| Formula | Space group | Case | Method | Remark | Result | measured |
|---|---|---|---|---|---|---|
| rhombohedral Co3In2 | No. 166 | - | DFT (PBEsol) | - | density of states within about 0.2 eV of the Fermi level 1.170 states/eV per atom; spin polarisation near the Fermi level -61.42 %; largest spin moment on one atom 1.320 μB | - |
| tetragonal KSrZrNbO6 | No. 131 | - | r2SCAN meta-GGA | - | energy relative to the F-43m order 8.575 meV/atom | - |
| hcp Ag | P63/mmc | -1.5% biaxial strain in the (0001) plane | PET-OMat-S (machine-learned potential) | - | volume 17.6 Å³/atom | unstrained Ag (P63/mmc): volume = 17.81 Å³/atom (diffraction) |
| monoclinic Ti2V2Si3Ge | No. 6 | uniaxially strained by +2.4% along [100] | r2SCAN meta-GGA | - | volume 14.4 Å³/atom | - |
| monoclinic MgCd2ZnTe4 | No. 8 | [100]–[010] shear strain: +3% | DFT (PBEsol) | - | hole mass (harmonic mean over directions) 0.224 m_e; energy relative to the unstrained cell 1.046 meV/atom; shear stress 0.340 GPa | - |
| orthorhombic NaLi3H4 | No. 47 | +1.5% (100) biaxial strain | DFT (PBE) | - | mean electron mass 0.38 m_e | - |
| Bi5SbTe6 | P3m1 | -1.5% biaxial strain in the (0001) plane | GFN1-xTB (tight binding) | - | energy relative to the unstrained cell 2.514 meV/atom; mean in-plane stress, positive in tension -0.910 GPa | - |
| orthorhombic ZrVTi2Si4 | No. 65 | - | PET-OMat-S (machine-learned potential) | without LO-TO splitting | top optical phonon 387 cm-1 | - |
| tetragonal Hf2GeSiO8 | No. 119 | - | DFT (PBEsol) | - | mean electron mass 0.55 m_e | - |
| cubic CrHfF6 | No. 225 | - | DFT-LDA | - | net moment 0.50 μB/atom | - |
| tetragonal WSiC2 | No. 115 | - | PET-MAD-S 1.6 (machine-learned potential) | - | bulk modulus 223 GPa | - |
| monoclinic PdNi5Al6 | No. 12 | +1.5% (010) biaxial strain | DFT (PBEsol) | - | lattice constant a 8.337 Å; lattice constant b 5.677 Å; lattice constant c 6.568 Å; density 6.321 g/cm³; mean distance to the nearest neighbour 2.492 Å; shortest distance from Ni to its first shell of neighbours 2.484 Å | - |